First-principles data

SnMoS2Se2 (space group P3m1), neutral Se-on-Sn antisite (next to 6 Se), 36-atom host supercell / optB88-vdW / near-Fermi-level density of states (DOS, window half-width ≈ 0.4 eV) 0.204 states/eV per atom
HfTiZr2O8 (space group C222), neutral Ti self-interstitial, 36-atom host supercell / PBEsol0 / calculated max. energy gap near E_F 4.057 eV / calculated gap between the highest occupied and lowest unoccupied levels 1.356 eV
Li2TaNbO6 (space group Amm2), neutral O vacancy (next to 2 Li and 1 Ta), 30-atom supercell, elemental reference states / SevenNet-l3i5 (machine-learned potential) / formation energy E_f 5.38 eV
HfPtSi (space group Pnma), (110) surface, 8.3 Å film / DFT (PBE) / E_vac − E_F 4.16 eV
Bi2Te3 (bismuth(III) telluride) (space group R-3m) / PBE+D3(BJ) / mean atomic volume 33.7 Å^3/atom [experiment: volume = 33.95 Å³/atom (diffraction)]
HfZrCu (space group I4mm), (100) surface, 6.3 Å film / DFT (PBE) (remark: doubtful: it includes the strain energy of another functional's geometry) / specific surface energy 2.14 J/m^2
beta-GaSe (space group P63/mmc), sheet, 2 layers / rev-vdW-DF2 / calculated band gap 1.38 eV [experiment: GaSe (P63/mmc): band gap = 2.3 eV (film, 3 layers, 77 K, scanning tunnelling spectroscopy)]
(100)-oriented GeSc2Se2Te2 surface (space group Imm2), 8.4 Å thin film / DFT (PBE) / calculated minimum vertical band gap 0.585 eV
CuAu-ordered In0.5Ga0.5Sb / DFT (r2SCAN) / largest normal-mode wavenumber at the simulation cell's Brillouin-zone center 200.0 cm-1 / energy of mixing ΔE_mix (reference states: InSb and GaSb, both in space group F-43m) 18.83 meV per atom
Zr3Ge3N8 (space group R3), neutral N vacancy (next to 1 Ge), 28-atom supercell, elemental reference states / SevenNet-l3i5 (machine-learned potential) / formation energy E_f 1.55 eV
orthorhombic platinum silicide, neutral Si-on-Pt antisite, supercell size: 32 atoms, chemical potential limit: Si-rich / DFT (PBE) / formation energy E_f 1.69 eV
TiSn2S6 (space group C2/m) / optB88-vdW (remark: doubtful: the gap is so narrow that the bands may be crossed or inverted) / calculated minimum vertical band gap 0.433 eV
(110)-oriented half-Heusler MgCuSn surface, 10.9 Å thin film / DFT (PBEsol) / E_vac − E_F 4.26 eV
Ti3Co4Al5 (space group Pm) / AM05 / near-Fermi-level density of states (DOS, window half-width ≈ 0.4 eV) 0.753 states/eV per atom
ordered GaTe0.25Se0.75 (space group P3m1), Cl replacing Se (site 2 of 3), on 1 of 12 sublattice sites / PBEsol+D3(BJ) (remark: doubtful: it includes the strain energy of another functional's geometry) / substitution energy E_sub 0.45 eV
(11-20)-oriented In2CS surface (space group R3m), 7.6 Å thin film / DFT-LDA (remark: doubtful: it includes the strain energy of another functional's geometry) / specific surface energy 0.99 J/m^2
(11-20)-oriented InAlO3 surface (space group R3c), 5.2 Å thin film / hybrid DFT (HSE06) / calculated band gap 2.89 eV
Ga6Te3SeS2, sheet / PBE+D4 (remark: doubtful: it includes the strain energy of another functional's geometry) / alloy formation energy referenced to the corresponding Ga2TeSe and Ga2TeS sheets 0.562 meV per atom
Ru2GeSi, (100) film, about 10 Å thick / DFT (PBEsol) / E_vac − E_F 4.67 eV
InGa3Te2Se2 (space group P3m1), neutral Ga-on-Te antisite (next to 3 Ga), 32-atom host supercell / PBE+D3(BJ) / mean radial displacement of the defect's first coordination shell (positive outward) 0.014 Å / maximum atomic displacement in the host lattice 0.078 Å
CrSiTe3 (space group R-3), sheet, 1 layer / rev-vdW-DF2 / E_vac − E_VBM 5.13 eV
AlB3P4 (space group P-43m) / DFT (PBE) / calculated band gap 0.99 eV
TiSn3S4TeSe3 (space group R3m) / DFT (r2SCAN) / near-Fermi-level density of states (DOS, window half-width ≈ 0.4 eV) 0.244 states/eV per atom
(100)-oriented NaAlGe surface (space group P4/nmm), 10.5 Å thin film / MS2 / near-Fermi-level density of states (DOS, window half-width ≈ 0.2 eV) 0.175 states/eV per atom
CoFe (space group P21/m), neutral Co-on-Fe antisite, 32-atom cell, Fe-rich / DFT (r2SCAN) / formation energy E_f 0.33 eV
PbTiO3 (lead titanium oxide) (space group Cmm2), In replacing Pb, +1% equibiaxial strain parallel to (110), In doping level 25% / DFT (PBE) / total spin magnetic moment of the cell 0.999 Bohr magnetons
K2SeS2 (space group Cc) / PBE0@PBE / calculated max. energy gap near E_F 2.697 eV / calculated gap between the highest occupied and lowest unoccupied levels 2.697 eV
(110)-oriented B2 TiZn surface, 4.4 Å thin film / DFT (PBEsol) (remark: doubtful) / mean NN distance 2.604 Å / closest atom–atom distance 2.554 Å
ordered Ge0.25Si0.75C (space group R3m) / GFN1-xTB (tight binding) / mean atomic volume 11.5 Å^3/atom
PbZnSSe (space group P3m1), Bi replacing Pb (4-fold site), on 1 of 8 sublattice sites / hybrid DFT (HSE06) (remark: doubtful: the step to a band edge, which was taken from another method's bands, may not hold here) / calculated gap between the highest occupied and lowest unoccupied levels 0.000 eV
Zr2NbMoN4 (space group Pmm2), neutral Nb vacancy, 32-atom host supercell / DFT (r2SCAN) / near-Fermi-level density of states (DOS, window half-width ≈ 0.4 eV) 0.327 states/eV per atom
layered hexagonal AlN (space group P63/mmc), (10-10) surface, 14.3 Å film / PBE+D3 / E_vac − E_VBM 4.58 eV [experiment: AlN (P63mc): ionisation energy = 9.5 eV (air-exposed epitaxial film, unchanged after sputter and anneal, synchrotron ARUPS)]